{"formula": "ZnCdMgSe2S", "sg": "C2", "xc": "PET-OMAD-S (machine-learned potential)", "K0 [GPa]": 55}
{"formula": "Al8Zr3Y", "sg": "R3m", "xc": "DFT-LDA", "N(E) within ~0.4 eV of EF [states/eV per atom]": 0.408}
{"formula": "ScYO3", "sg": "Imma", "case": "at 10 GPa", "xc": "r2SCAN meta-GGA", "lowest zone-centre optic mode frequency (negative when imaginary) [cm-1]": -114.7, "mean high-frequency relative permittivity": 4.376, "orientationally averaged refractive index in the long-wavelength limit": 2.092}
{"formula": "2H-WSe2", "sg": "P6_3/mmc", "case": "uniaxially strained by -1% along [11-20]", "xc": "GFN1-xTB (tight binding)", "V/N [Å³/atom]": 18.7, "experiment": "unstrained WSe2 (P63/mmc): volume = 20.15 Å³/atom (diffraction)"}
{"formula": "In2Sb2Te3SSe2", "sg": "Pm", "xc": "r2SCAN+D3(BJ)", "highest Gamma-point phonon wavenumber of the calculated cell [cm-1]": 279.3}
{"formula": "zinc-blende ZnSe", "sg": "F-43m", "xc": "PET-MAD-S 1.6 (machine-learned potential)", "V/N [Å³/atom]": 22.7, "experiment": "volume = 22.76 Å³/atom (diffraction)"}
{"formula": "V5Pd", "sg": "Cmmm", "case": "at 4.5 GPa", "xc": "r2SCAN meta-GGA", "V/N [Å³/atom]": 13.1}
{"formula": "MgGa4O7", "sg": "C2/c", "case": "at 3 GPa", "xc": "r2SCAN+D3(BJ)-ATM", "mean high-frequency relative permittivity": 3.211, "orientationally averaged refractive index in the long-wavelength limit": 1.792}